First-principles data

With PET-OMAD-S (machine-learned potential), we obtain for SbTe4 in No. 124 a volume of 30.9 Å³ per atom. Calculations on β-Y2Si2O7 in C2/m (-0.5% uniaxial strain along [001]) with PBE yield a volume of 13.3 Å³ per atom. As measured, unstrained Y2Si2O7 (C2/m) has a volume of 12.91 Å³/atom (100 K, diffraction). Calculations on zinc-blende boron monophosphide ((001) biaxial strain, ε = +1.5%) with LDA yield a volume of 11.6 Å³ per atom. Measurements on unstrained BP (F-43m) find a volume of 11.68 Å³/atom (diffraction). With r²SCAN, we obtain for Y4Sb2Te3 in No. 215 (under 4 GPa pressure) a volume of 36.5 Å³ per atom. Calculations on wurtzite CuCl in P63mc (-1.5% biaxial strain in the (0001) plane) with PET-OMat-S (machine-learned potential) yield a volume of 19.4 Å³ per atom. Measurements on unstrained CuCl (P63mc) find a volume of 21.25 Å³/atom (diffraction). With r²SCAN+rVV10, we obtain for Si4Ge3C in No. 215 ((001) biaxial strain, ε = -3%) a volume of 17.2 Å³ per atom. With r²SCAN, we obtain for rock-salt tantalum monocarbide a volume of 11.1 Å³ per atom. When it is measured, the volume is 11.04 Å³/atom (diffraction). With PET-OMAD-S (machine-learned potential), we obtain for cadmium monoantimonide in No. 61 ((010) biaxial strain, ε = -1%) a volume of 28.0 Å³ per atom. As measured, unstrained CdSb (Pbca) has a volume of 28.46 Å³/atom (diffraction). Calculations on trirutile lithium hexafluorotitanate (under uniaxial strain of -1.5% in the [100] direction) with LDA yield a volume of 9.9 Å³ per atom. In the lab, unstrained Li2TiF6 (P42/mnm) shows a volume of 10.64 Å³/atom (diffraction). With PET-OMAD-S (machine-learned potential), we obtain for Nb2Se3 in P21/m (-2.4% uniaxial strain along [100]) a volume of 19.5 Å³ per atom. When unstrained Nb2Se3 (P21/m) is measured, the volume is 20.02 Å³/atom (diffraction). Calculations on AlNbO4 in P-4m2 (at 20 GPa) with PBEsol yield a volume of 9.0 Å³ per atom. Calculations on Ta2Nb2C2TeS in Pmm2 (+2% uniaxial strain along [010]) with revPBE yield a volume of 15.3 Å³ per atom. With PBE+D3(BJ), we obtain for WSSe in No. 187 (P-6m2 chemical order, 30% hetero-pairs) a volume of 18.6 Å³ per atom. With PBEsol, we obtain for CsBrF in No. 139 ((001) biaxial strain, ε = -0.75%) a volume of 29.6 Å³ per atom. Calculations on ordered Sc0.5In0.5N in No. 166 ((0001) biaxial strain, ε = +1.2%) with WC yield a volume of 12.2 Å³ per atom. Calculations on RbMg4ScAs4 in No. 10 with PBEsol yield a volume of 23.3 Å³ per atom. Calculations on Mn3AlC in No. 221 (under 10 GPa pressure) with RPBE yield a volume of 10.7 Å³ per atom. With r²SCAN, we obtain for TiNbAl4 in Amm2 a volume of 15.9 Å³ per atom. With PET-OMat-S (machine-learned potential), we obtain for tritantalum pentanitride in No. 44 a volume of 11.7 Å³ per atom. Experimentally, Ta3N5 (Cmcm) has a volume of 12.73 Å³/atom (diffraction). With SevenNet-0 (machine-learned potential), we obtain for ordered Ga0.5Al0.5P in No. 160 a volume of 20.9 Å³ per atom. With PBE+D3(BJ), we obtain for HfSSe in No. 10 ((100) biaxial strain, ε = +2.25%) a volume of 23.8 Å³ per atom. With r²SCAN, we obtain for ordered Sn0.75Si0.25C in No. 215 a volume of 14.4 Å³ per atom. Calculations on CrTiMoN3 in No. 156 with MACE-MPA-0 (machine-learned potential) yield a volume of 9.4 Å³ per atom. With r²SCAN+D3(BJ), we obtain for CdSn2ZnO4 in No. 25 (under 3 GPa pressure) a volume of 15.3 Å³ per atom.